formula & space group & system & measured & functional & atomic volume [Å^3/atom] \\
\hline
Sn$_2$HfGeN$_4$ & Cm & - & - & OFR2 & 15 \\
Cd$_2$SeS & C2/m & - & - & HSE06 & 22 \\
Ag3Zn & P63/mmc & - & - & HSE06 & 17 \\
Cd$_2$Hg$_2$STe$_3$ & Pmm2 & - & - & Stillinger-Weber (force field) & 31 \\
ZrPtSn & F-43m & - & - & MS2 & 21 \\
Nb$_6$W & C2/m & - & - & MACE-MPA-0 (machine-learned potential) & 18 \\
ScAlWO$_6$ & P-31c & - & - & HSE06 & 10 \\
Zn3PdAg & C2/c & - & - & PBEsol & 14 \\
ScLiTe$_2$ & R3m & - & - & r²SCAN & 29 \\
PtRh & P4/mmm & - & - & r²SCAN & 14 \\
HfZrMoNi & P4mm & - & - & HSE06 & 17 \\
NbCo$_2$Al$_3$ & P4/mmm & - & - & HSE06 & 13 \\
rutile iridium oxide & - & [100] axis strained uniaxially by +1% & unstrained IrO2 (P42/mnm): volume 10.68 Å³/atom (diffraction) & r²SCAN & 11 \\
TaOsRh$_2$ & P4/mmm & - & - & HSE06 & 14 \\
Mg$_3$HgTe$_4$ & P-43m & - & - & optB88-vdW & 35 \\
LaIr$_2$B$_2$C & I4/mmm & - & - & vdW-DF3-opt1 & 13 \\